Computed values

## EuNbO4 (C2/c)
HSE06 results
theoretical least direct gap: 3.33 eV
density: 6.72 g/cm³
measured: band gap 4.73 eV (monoclinic fergusonite, powder, UV-vis diffuse reflectance)

## Cl2F2RbSc (P4/mmm)
HSE06 results
theoretical least direct gap: 6.17 eV

## BiIO (Cmcm)
HSE06 results
theoretical least direct gap: 2.72 eV
measured: BiIO (P4/nmm): smallest direct gap 1.94 eV (298 K, optical absorption)

## Li3O2Tl (C2)
r²SCANh results
theoretical least direct gap: 2.33 eV
density: 5.97 g/cm³
energy above competing phases: 21 meV/atom

## KGdF4 (P-6)
r2SCAN results
theoretical least direct gap: 6.29 eV

## 12R-CrCs2F6Na
r2SCAN results
theoretical least direct gap: 3.59 eV

## Rb4Sn3Br12 (R-3)
HSE06 results
theoretical least direct gap: 0.87 eV

## Gd3S6Sc (Pmn21)
PBE results
theoretical least direct gap: 0.68 eV

## cubic CoO (Fm-3m)
r²SCAN+rVV10 results
theoretical least direct gap: 1.39 eV

## P-AuBr
r²SCAN+rVV10 results
theoretical least direct gap: 1.80 eV

## BaS (Pm-3m)
r2SCAN results
theoretical least direct gap: 2.00 eV
measured: BaS (phase not stated): smallest direct gap 3.94 eV (2 K, at X)

## OSeTi (P4/nmm)
HSE06 results
theoretical least direct gap: 1.26 eV

## RbS4Y (P4/nbm)
HSE06 results
theoretical least direct gap: 2.42 eV

## F10Na3Pb2Tl3 (C2/m)
HSE06 results
theoretical least direct gap: 3.86 eV

## Cl8F3Mn2Na7 (Cmcm)
r²SCAN+U results
theoretical least direct gap: 3.07 eV

## CrNa2O4 (Fd-3m)
HSE06 results
theoretical least direct gap: 4.17 eV